At the DFT (PBEsol) level, ordered Mn3Ga0.5Al0.5 in Cmmm, #65 (ε_biax = +0.8% in the (001) plane) shows a net magnetization of 0.39 Bohr magnetons per atom.

According to DFT (PBEsol), ordered Hf0.75Zr0.25Se2 in P-4m2, #115 has a ΔHf of -1.07 eV per atom.

At the DFT (PBE) level, PtCoB2 in I-4m2, #119 (ε_biax = +1% in the (001) plane) shows a density of states N(E) averaged over approximately EF ± 0.2 eV of 0.271 states/eV per atom, an energy difference ΔE with respect to the unstrained lattice of 1.403 meV/atom and an average in-plane stress (σxx + σyy)/2 (tensile > 0) of 2.687 GPa.

At the DFT (PBEsol) level, HfCrN in Cmmm, #65 ([100], [001] shear strain component = +1.12%) shows a net magnetization of 0.26 Bohr magnetons per atom.

According to EAM (force field), TaMo3 in Pm-3m, #221 (remark: without LO-TO splitting) has a highest phonon wavenumber at q = 0 (without LO–TO splitting) of 200 cm⁻¹.

According to PET-MAD-S 1.6 (machine-learned potential), ordered Sn0.5Ge0.5O2 in Cmmm, #65 has a lowest zone-centre optic mode frequency (negative when imaginary) of 136.2 cm⁻¹.

At the DFT (PBE) level, W in Im-3m shows a cell volume per atom of 16.1 Å³ per atom. In the lab, it shows a volume of 15.85 Å³/atom (298 K, diffraction).

At the DFT (PBE) level, Mn6IrPd in P-6m2, #187 (uniaxially strained by -0.8% along [0001]) shows a unit-cell parameter a of 5.207 Å, a unit-cell parameter c of 3.997 Å, a density of 11.12 g/cm3, a mean NN distance of 2.428 Å, a minimum first-shell coordination distance d_min of Ir of 2.580 Å and a longest Ir–neighbour distance in the first coordination sphere of 2.607 Å.

According to PET-OMat-S (machine-learned potential), PbSnTe2 in R-3m has a C44 of 34.21 GPa, a VRH Poisson's ratio of 0.279, a polycrystalline longitudinal sound velocity of 3.013 km s⁻¹, an isotropic aggregate VS of 1.667 km s⁻¹ and a θD from the mean sound velocity of 170.3 K. Experimentally, Pb0.50Sn0.50Te (alloy, NaCl type, Fm-3m) has a Debye temperature of 181.7 K (6.8e+19 carriers per cm³, from elastic constants).

At the DFT (PBEsol) level, PtCo3SnS2 in R-3m, #166 (uniaxially strained by -0.8% along [0001]) shows a largest atomic spin magnetic moment of 0.778 μB, an energy difference ΔE with respect to the unstrained lattice of 0.574 meV/atom and a uniaxial normal stress (compression negative) of -1.288 GPa.

According to hybrid DFT (HSE06), NaLi2CuTiSe4 in P-42m (at 1 GPa) has a calculated energy gap of 2.57 eV.

At the DFT (PBE) level, Ni shows a C12 of 161.6 GPa, a C44 of 131.9 GPa and a largest atomic spin magnetic moment of 0.658 μB. Measurements on it find a C12 of 152 GPa (single crystal, 293 K, adiabatic), a C44 of 123 GPa (single crystal, mean of published measurements) and an ordered moment of 0.6 μB (for Ni, reduced to saturation at 0 K).